DFT results

Tl4Sb3PS4 [Cm] was studied in PET-OMat-S (machine-learned potential), where its V/N equals 30.2 Å3/atom.
Within rev-vdW-DF2, ScPS4 [P-1, triclinic] (-2.25% equibiaxial strain in (001)) is found to have a V/N of 21.1 Å3/atom.
Within MACE-MPA-0+D3(BJ) (machine-learned potential), ordered Hf0.5Zr0.5Se1.75Te0.25 [Pm, monoclinic] (uniaxially strained by -1.5% along [100]) is found to have a V/N of 24.7 Å3/atom.
Within r2SCAN, CaZnBiSb [I4/mmm, tetragonal] is found to have a V/N of 26.9 Å3/atom.
Within BEEF-vdW, ZnSnSb2 [I-42d, tetragonal] (uniaxially strained by -1.5% along [100]) is found to have a V/N of 33.4 Å3/atom.
Within HSE06, HfNi2Zn [P4/mmm, tetragonal] is found to have a V/N of 14.0 Å3/atom.
Within PBEsol, Hf2InC MAX phase [P63/mmc] (-2% uniaxial strain along [1-100]) is found to have a V/N of 17.0 Å3/atom.
Within PBEsol, Y2ScAlO6 [R-3, rhombohedral] (uniaxially strained by +1.6% along [0001]) is found to have a V/N of 11.4 Å3/atom.
Within PBEsol, In6AlSb7 [R3m, rhombohedral] (uniaxially strained by +1.5% along [1-100]) is found to have a V/N of 34.1 Å3/atom.
Within HSE06, In3GaAl3P7 [R3m, rhombohedral] (-2% equibiaxial strain in (0001)) is found to have a V/N of 21.9 Å3/atom.
La5SbBi4 [I4/m] was studied in r2SCAN, where its V/N equals 36.6 Å3/atom.
Within rVV10, C3H3BrN2O3 [P21/m] is found to have a V/N of 11.7 Å3/atom.
Within PET-OMat-S (machine-learned potential), Ti3NbC2N2 [R3m, rhombohedral] (uniaxially strained by -1.5% along [11-20]) is found to have a V/N of 10.2 Å3/atom.
Within PBEsol, Mg2SnZnO4 [P2/m, monoclinic] is found to have a V/N of 11.4 Å3/atom.
Within PBEsol, MnPd8 [I4/mmm, tetragonal] (-1% equibiaxial strain in (110)) is found to have a V/N of 14.3 Å3/atom.
C10H8Br2F2Sb2Pt [P-1] was studied in rVV10, where its V/N equals 13.6 Å3/atom.
Within AM05, Nb7Sn [I4/mmm] is found to have a V/N of 17.9 Å3/atom.
Within PET-OMat-S (machine-learned potential), CaCu4In [F-43m] is found to have a V/N of 15.9 Å3/atom.
MnRh7 [Fm-3m, cubic] was studied in r2SCAN, where its V/N equals 13.7 Å3/atom.
Within r2SCAN, Ta7Cu6 [R-3m, rhombohedral] (+1.5% equibiaxial strain in (0001)) is found to have a V/N of 15.2 Å3/atom.
Within rev-vdW-DF2, AsH3 [Ama2, orthorhombic] (remark: doubtful) is found to have a V/N of 15.5 Å3/atom.
Within OFR2, ordered Hf1.5Zr0.5BiP [P3m1, trigonal] is found to have a V/N of 21.0 Å3/atom.
ordered HfTa0.5Nb0.5Cr4 [P-4m2, tetragonal] was studied in HSE06, where its V/N equals 13.9 Å3/atom.
Within PET-OMat-S (machine-learned potential), Ta2VWC3 [Cm, monoclinic] is found to have a V/N of 11.7 Å3/atom.
Within MACE-MPA-0 (machine-learned potential), Cu3AlS4 [I-42m] is found to have a V/N of 18.4 Å3/atom.
Within PET-OMAD-S (machine-learned potential), 21H-SiC is found to have a V/N of 10.3 Å3/atom. Measurements on SiC (24-layer polytype, R3m) find a volume of 10.37 Å³/atom (diffraction).
Within r2SCAN, MgHg2Se3 [P-3m1, trigonal] is found to have a V/N of 22.9 Å3/atom.
Within BEEF-vdW, RaPtCl6 [R-3m, rhombohedral] is found to have a V/N of 29.1 Å3/atom.
Within PET-OMat-S (machine-learned potential), FeIr2Co [Pmmn, orthorhombic] is found to have a V/N of 12.6 Å3/atom.
Within PET-OMat-S (machine-learned potential), Mn4NiIn5 [P4/mmm, tetragonal] is found to have a V/N of 17.1 Å3/atom.
Sn6NO [R-3, rhombohedral] was studied in r2SCAN, where its V/N equals 21.6 Å3/atom.
Within MACE-MPA-0 (machine-learned potential), Au7Ag2 [P-31m] is found to have a V/N of 18.0 Å3/atom.